Calculations on BiSe$_{2}$ in Pa$\bar{3}$ with PBE+D3(BJ) yield an atomic volume of 29 Å^3/atom. Calculations on ordered In$_{0.2}$Al$_{0.8}$ in I4/mmm with MACE-MPA-0 (machine-learned potential) yield an atomic volume of 18 Å^3/atom. Calculations on TaW$_{2}$N$_{3}$ in R32 with rSCAN yield an atomic volume of 10 Å^3/atom. Calculations on MoSSe in P-3m1 (+3% uniaxial strain along [0001]) with PET-OMAD-S+D3(BJ) (machine-learned potential) yield an atomic volume of 18 Å^3/atom. With SevenNet-0 (machine-learned potential), we obtain for ordered CdSe$_{0.75}$Te$_{0.25}$ in P3m1 an atomic volume of 31 Å^3/atom. With PBEsol+D3, we obtain for ordered GaSe$_{0.75}$S$_{0.25}$ in R3m an atomic volume of 23 Å^3/atom. With GGA-PBEsol, we obtain for Y$_{6}$InAlN$_{8}$ in C2/m an atomic volume of 13 Å^3/atom. Calculations on RbAgI$_{2}$ in P$\bar{3}$m1 (at 3 GPa) with WC yield an atomic volume of 33 Å^3/atom. With GGA-PBE, we obtain for Sr$_{3}$SiSe in P3m1 an atomic volume of 35 Å^3/atom. Calculations on ordered Al$_{0.8}$Ga$_{0.2}$N in R3m ((0001)-plane biaxial strain: +0.8%) with GGA-PBEsol yield an atomic volume of 11 Å^3/atom. With GFN1-xTB (tight binding), we obtain for zincblende GaN in F$\bar{4}$3m ((110)-plane biaxial strain: +1.2%) an atomic volume of 13 Å^3/atom. When unstrained GaN (P63mc) is measured, the volume is 11.52 Å³/atom (diffraction). Calculations on PtPd$_{2}$NiGe$_{4}$ in Pm ((001)-plane biaxial strain: -1.5%) with AM05 yield an atomic volume of 15 Å^3/atom. With GFN1-xTB (tight binding), we obtain for Ga$_{2}$AlP$_{3}$ in P3m1 ((0001)-plane biaxial strain: +1%) an atomic volume of 22 Å^3/atom. Calculations on TiSe in P6$_{3}$/mmc ((0001)-plane biaxial strain: +1.2%) with r²SCAN+rVV10 yield an atomic volume of 17 Å^3/atom. Experiment gives unstrained TiSe (P63/mmc) a volume of 17.06 Å³/atom (diffraction). With GGA-PBE, we obtain for TiSi$_{2}$C$_{3}$ in P3m1 an atomic volume of 11 Å^3/atom. With SevenNet-l3i5 (machine-learned potential), we obtain for Sr2ZrRuO6 in Pmna an atomic volume of 13 Å^3/atom. Calculations on Cu$_{3}$Al$_{5}$ in Pmm2 (-2.25% [001] uniaxial strain) with EAM (force field) yield an atomic volume of 13 Å^3/atom. With GGA-PBE, we obtain for BaSrZr$_{2}$O$_{6}$ in Fm$\bar{3}$m (at 16 GPa) an atomic volume of 14 Å^3/atom. Calculations on 4H-Ge in P6$_{3}$/mmc ((0001)-plane biaxial strain: -2%) with GFN1-xTB (tight binding) yield an atomic volume of 24 Å^3/atom. In the lab, unstrained Ge (Fd-3m) shows a volume of 22.64 Å³/atom (298 K, diffraction). With GGA-PBE, we obtain for α-Bi (at 1.5 GPa) an atomic volume of 35 Å^3/atom. Experiment gives Bi (R-3m) at ambient pressure a volume of 35.39 Å³/atom (diffraction). With GGA-PBEsol, we obtain for PtNiGe$_{2}$ in P2$_{1}$/m ((001)-plane biaxial strain: -0.75%) an atomic volume of 15 Å^3/atom. Calculations on TaSi$_{2}$C$_{3}$ in P3m1 (-1.5% [0001] uniaxial strain) with PET-OMAD-S (machine-learned potential) yield an atomic volume of 12 Å^3/atom. With SevenNet-l3i5 (machine-learned potential), we obtain for RuIrGeSi in P4mm ((001)-plane biaxial strain: -1%) an atomic volume of 14 Å^3/atom. Calculations on CoSe in P6$_{3}$/mmc (+1.5% [0001] uniaxial strain) with GGA-PBEsol yield an atomic volume of 14 Å^3/atom. As measured, unstrained CoSe (P63/mmc) has a volume of 15.12 Å³/atom (diffraction). With GGA-PBE, we obtain for RuSi$_{2}$ in Fm$\bar{3}$m an atomic volume of 15 Å^3/atom. Calculations on CsSnClI$_{2}$ in Pmmm (-1% [010] uniaxial strain) with GGA-PBE yield an atomic volume of 44 Å^3/atom. With GGA-PBE, we obtain for ordered Sc$_{0.5}$Al$_{0.5}$N in Pmn2$_{1}$ (Pm ordering, 50% unlike pairs) an atomic volume of 12 Å^3/atom. Calculations on Hf3Zr2CN4 in R3m (+2% biaxial strain in the (10-10) plane) with GGA-PBEsol yield an atomic volume of 12 Å^3/atom. With PET-OMat-S (machine-learned potential), we obtain for Cs$_{4}$HfSnCl$_{12}$ in R$\bar{3}$m ((10$\bar{1}$0)-plane biaxial strain: -1.5%) an atomic volume of 34 Å^3/atom. Calculations on CsRbTeI6 in F-43m (+3% uniaxial strain along [001]) with LDA yield an atomic volume of 42 Å^3/atom. Calculations on Fe5Co3Pt2 in P4/mmm (-2% biaxial strain in the (001) plane) with GGA-PBEsol yield an atomic volume of 12 Å^3/atom. With GGA-PBEsol, we obtain for AuSbSe$_{2}$ in P3m1 an atomic volume of 29 Å^3/atom.